When an Au<sub>Pd</sub> center in tetragonal Hf<sub>4</sub>PdGa in P4/mcc (substituted fraction x = 1/4) is calculated with HSE06 hybrid DFT, the density of states within about 0.4 eV of the Fermi energy is 0.790 states/eV per atom. We ran HISS on hexagonal ZrFeSb in P6<sub>3</sub>mc and found that its calculated bandgap is 0.0 eV. We ran HSE06 hybrid DFT on a Pb<sub>In</sub> center (next to 4 As) in monoclinic In<sub>2</sub>Al<sub>5</sub>P<sub>2</sub>As<sub>5</sub> in Cm (substituted fraction x = 1/6) (remark: doubtful: it includes the strain energy of another functional's geometry) and found that its substitution energy E<sub>sub</sub> is 1.8 eV. When a neutral v<sub>La</sub> center (next to 2 In and 10 La) in cubic La<sub>7</sub>In in Fm-3m (32-atom host supercell) is calculated with HSE06 hybrid DFT, the density of states within about 0.4 eV of the Fermi energy is 1.164 states/eV per atom. Experimentally, Al2Si4O11 (P-1) has a volume of 13.02 Å³/atom (diffraction). We ran MACE-MPA-0+D3(BJ) (machine-learned potential) on dehydroxylated pyrophyllite (Al<sub>2</sub>Si<sub>4</sub>O<sub>11</sub>) and found that its average volume per atom is 13 Å³/atom. When NbCo2B2 in Cmc21 is calculated with r2SCAN meta-GGA, the average volume per atom is 10 Å³/atom. When the (001) facet of tetragonal Sc<sub>2</sub>FeAl<sub>4</sub>Ge<sub>2</sub> in I4/mmm (9.4 Å thin film) is calculated with DFT-LDA, the calculated bandgap is 0.0 eV. When monoclinic Au<sub>8</sub>InSn<sub>2</sub> in C2/m is calculated with DFT-LDA, the density of states within about 0.4 eV of the Fermi energy is 0.330 states/eV per atom. When Te substituting for S (next to 4 Ag and 2 Y) in CaYAgS3 in C2/m (1 in 18) is calculated with HSE06 hybrid DFT, the calculated maximum gap around the Fermi energy is 1.276 eV and the calculated gap between the highest occupied and lowest unoccupied levels is 1.276 eV. When the (101) surface plane of Ag2 Be1 I4 in I-42m (film thickness 5.6 Å) is calculated with SCAN+rVV10, the ionization potential (IP) is 6.2 eV. When an In<sub>Ge</sub> center in monoclinic Ti<sub>5</sub>GeSb<sub>2</sub> in C2/c (substituted fraction x = 1/4) is calculated with r2SCAN+SOC, the density of states within about 0.4 eV of the Fermi energy is 0.820 states/eV per atom. We ran DFT (PBEsol) on tetragonal YFeB in P4/nmm and found that its density of states within about 0.4 eV of the Fermi energy is 0.977 states/eV per atom, its spin polarization near E<sub>F</sub> is -20.93 % and its largest local spin magnetic moment μ<sub>spin</sub> is 0.783 Bohr magnetons.